Computed values

r²SCAN predicts that Al2TiSi (I4/mmm) (at the lattice parameters of ZrAl2Si) has a phonon-limited resistivity at 300 K of 44.3 μΩ cm. PET-OMAD-S (machine-learned potential) gives Nb2Ta4Mo3 (P-3m1) a volume of 16.7 Å³/atom. r²SCAN gives Hg2ZnSeTe2 (Imm2) (at 4.5 GPa) a volume of 28.6 Å³/atom. SevenNet-l3i5 (machine-learned potential) gives ZnSiN2 (I-42d) a bulk modulus of 210 GPa. DD-r2SCANH predicts that RhRbSe2 (R-3m) (at the lattice parameters of CsRhSe2) has a calculated band gap of 1.52 eV. r2SCAN+SOC gives Mg2Hg2Sr3P4 (P-3m1) a density of states within about 0.4 eV of the Fermi level of 0.322 states/eV per atom. HSE predicts that CoMn (Pm-3m) ((110) biaxial strain, ε_∥ = +3.6%, ε_⊥ = 0) has a calculated band gap of 0.00 eV. r2SCAN+D3(BJ)-ATM predicts that AlTi (Fd-3m) has a volume of 16.1 Å³/atom. r²SCAN predicts that ordered MgS0.5Se0.25Te0.25 (P4mm) has a formation energy of -1.39 eV/atom. r²SCAN predicts that NbTiN2 (Pmm2) has a phonon-limited resistivity at 300 K of 36.2 μΩ cm. GGA-PBEsol gives MoCrLa2O8 (C2) a largest spin moment on one atom of 1.397 μB. Experimentally, Mg0.25Zn0.75O (alloy, wurtzite, P63mc) has a band gap of 3.8 eV (film, 300 K, optical absorption). TASK predicts that ordered Mg0.25Zn0.75O (R-3m) (pressurized to 4 GPa) has a calculated band gap of 3.27 eV. LDA predicts that CuO (P4_2/mmc) (-0.8% axial strain in the [100] direction) has a calculated band gap of 0.00 eV. PET-OMat-S+D3(BJ) (machine-learned potential) gives ordered In0.25Al0.75As (I-42m) a formation energy of -0.35 eV/atom. MACE-MPA-0 (machine-learned potential) gives Ba3GeS4O (R3m) a volume of 29.4 Å³/atom. MACE-MPA-0 (machine-learned potential) predicts that SnFe2Zr2 (Cmmm) has a bulk modulus of 104 GPa. GGA-PBEsol gives CsIBr6 (R-3m) a formation energy of -0.66 eV/atom. GGA-PBEsol predicts that PdCu2Ir2 (R-3m) has a lowest optical phonon at the zone centre (negative if imaginary) of 57.97 cm⁻¹. r²SCAN predicts that MoTaC2 (P-6) has a volume of 11.5 Å³/atom. rVV10 predicts that TaRbSI4 (C2) has a lowest optical phonon at the zone centre (negative if imaginary) of 42.57 cm⁻¹. GGA-PBEsol predicts that Li3AgI4 (I-42m) has a mean electron effective mass of 0.31 m_e. r²SCAN gives Zn2PtHf (F-43m) a calculated band gap of 0.00 eV. rev-vdW-DF2 gives Ag3Pd (Pm-3m) (on the lattice of Ag3Cu) a lowest optical phonon at the zone centre (negative if imaginary) of 130.7 cm⁻¹. r²SCAN gives ZnSr2Ba2 (P4/mmm) a resistivity from phonons at 300 K (in the basal plane) of 109.5 μΩ cm, a resistivity from phonons at 300 K (along c) of 91.21 μΩ cm, an electron-phonon coupling constant λ of 0.424 and an electrons' mean free path at 300 K of 3.462 nm.